DFT results

Zn2Au [I4/mmm] by PBEsol → N(E) within ~0.2 eV of E_F 0.253 states/eV per atom, average Fermi velocity 11.96 10⁵ m/s
chalcopyrite CdGeAs2 [I-42d] by r2SCAN (remark: doubtful: the gap is so narrow that the bands may be crossed or inverted) → calculated minimum vertical band gap 0.075 eV; vs experiment: band gap 0.57 eV